Calculated properties

crystal, space group, case, observed, theory, remark, result
MnIrCoAl, P4/nmm, +1.6% uniaxial strain along [001], -, hybrid DFT (HSE06), -, density of states within about 0.2 eV of the Fermi level 0.413 states/eV per atom; spin polarisation near the Fermi level -25.81 %; largest spin moment on one atom 3.808 μB
PdCu4Ni2, "P-1, #2", -, -, DFT (r2SCAN), -, density of states within about 0.2 eV of the Fermi level 0.706 states/eV per atom
IrNiAg3Pt2, "Cm, #8", -, -, hybrid DFT (HSE06), -, density of states within about 0.2 eV of the Fermi level 0.325 states/eV per atom; spin polarisation near the Fermi level -17.91 %; largest spin moment on one atom 1.419 μB
CoPt6In, "P4/mmm, #123", -, -, DFT (PBEsol), not the ground state, density of states within about 0.2 eV of the Fermi level 1.159 states/eV per atom; spin polarisation near the Fermi level -24.72 %; largest spin moment on one atom 2.069 μB; magnetocrystalline anisotropy (positive for an easy axis) 0.031 meV/atom; magnetocrystalline anisotropy per volume (positive for an easy axis) 0.327 MJ/m³; orbital moment of the most magnetic element 0.021 μB
BaLaFeNbO6, "I-4, #82", -, -, DFT (PBEsol), -, density of states within about 0.2 eV of the Fermi level 0.343 states/eV per atom; spin polarisation near the Fermi level -100 %; largest spin moment on one atom 3.583 μB
HfNiSi2, "Pmn2_1, #31", in the NiPtSi2 lattice, -, hybrid DFT (HSE06), -, density of states within about 0.2 eV of the Fermi level 0.208 states/eV per atom
TaAu3, Pm-3m, -, -, DFT (r2SCAN), -, density of states within about 0.2 eV of the Fermi level 1.640 states/eV per atom; mean Fermi velocity 2.249 10⁵ m/s; elastic constant C11 174.4 GPa; elastic constant C12 184.7 GPa; elastic constant C44 5.77 GPa
lithium nickelate (LiNiO2), "I4_1/amd, #141", -, -, DFT (r2SCAN), -, density of states within about 0.2 eV of the Fermi level 0.264 states/eV per atom
InAu2Sb, "P2_1/m, #11", -, -, DFT (r2SCAN), -, density of states within about 0.2 eV of the Fermi level 0.416 states/eV per atom
CoCuAl2, "I4/mmm, #139", -, -, DFT (r2SCAN), -, density of states within about 0.2 eV of the Fermi level 0.466 states/eV per atom
VZrS2Se2, "C2/m, #12", -, -, r2SCAN+D3(BJ), -, density of states within about 0.2 eV of the Fermi level 0.350 states/eV per atom; spin polarisation near the Fermi level 73.26 %; largest spin moment on one atom 1.336 μB
GeSi7, "R-3m, #166", -, -, DFT (r2SCAN), -, density of states within about 0.2 eV of the Fermi level 0.415 states/eV per atom
Zr6ZnBi2, P-62m, -, -, SCAN, -, density of states within about 0.2 eV of the Fermi level 0.540 states/eV per atom
Ag7Ni3, "C2/m, #12", -, -, DFT (PBEsol), -, density of states within about 0.2 eV of the Fermi level 0.726 states/eV per atom; spin polarisation near the Fermi level -38.70 %; largest spin moment on one atom 0.414 μB
PtWTe4, "R-3m, #166", -, -, OFR2, -, density of states within about 0.2 eV of the Fermi level 0.365 states/eV per atom
Mn3Ge, "P6_3/mmc, #194", +1.6% uniaxial strain parallel to [1-100], "Mn3Ge (P63/mmc): ordered moment 2.2 μB (for Mn, give or take 0.1, at 10 K, by polarised neutron diffraction, on a single crystal)", EV93, -, density of states within about 0.2 eV of the Fermi level 0.851 states/eV per atom; spin polarisation near the Fermi level 9.70 %; largest spin moment on one atom 1.654 μB
Tl3GaAlSb5, Imm2, +1.6% biaxial strain in the (010) plane, -, OFR2, -, density of states within about 0.2 eV of the Fermi level 0.071 states/eV per atom
Pd2Pb, "P6_3/mmc, #194", biaxially strained by -1% in the (0001) plane, -, DFT (r2SCAN), "doubtful: the average over energy may be far from the value at the Fermi level itself, and can even change the other way", density of states within about 0.2 eV of the Fermi level 0.476 states/eV per atom
yttrium nickel borocarbide (YNi2B2C), "I4/mmm, #139", [001]–[100] shear strain: +3%, -, DFT (r2SCAN), -, density of states within about 0.2 eV of the Fermi level 0.482 states/eV per atom; energy relative to the unstrained cell 1.991 meV/atom; shear stress 2.002 GPa
tetrataenite (NiFe), -, [001]–[110] shear strain: +4.5%, "unstrained Fe0.5Ni0.5 (alloy, Fm-3m): ordered moment 2.54 μB (single crystal, for Fe, 300 K, disordered, neutron scattering)", DFT-LDA, -, density of states within about 0.2 eV of the Fermi level 0.754 states/eV per atom; mean Fermi velocity 3.885 10⁵ m/s; spin polarisation near the Fermi level -11.83 %; largest spin moment on one atom 2.391 μB
Cu5CoPd3Pt, "Pmm2, #25", -, -, hybrid DFT (HSE06), -, density of states within about 0.2 eV of the Fermi level 0.305 states/eV per atom; spin polarisation near the Fermi level -9.79 %; largest spin moment on one atom 2.448 μB
elemental silver (Ag), -, biaxially strained by -0.75% in the (110) plane, -, DFT-LDA, -, density of states within about 0.2 eV of the Fermi level 0.269 states/eV per atom; mean Fermi velocity 14.05 10⁵ m/s
TiMnCoGa, "F-43m, #216", biaxially strained by -2.4% in the (001) plane, -, AM05, -, density of states within about 0.2 eV of the Fermi level 1.046 states/eV per atom; mean Fermi velocity 1.351 10⁵ m/s; spin polarisation near the Fermi level -85.55 %; largest spin moment on one atom 0.833 μB
AgPtAu6, "I4/mmm, #139", biaxially strained by +2.25% in the (110) plane, -, OFR2, doubtful, density of states within about 0.2 eV of the Fermi level 0.307 states/eV per atom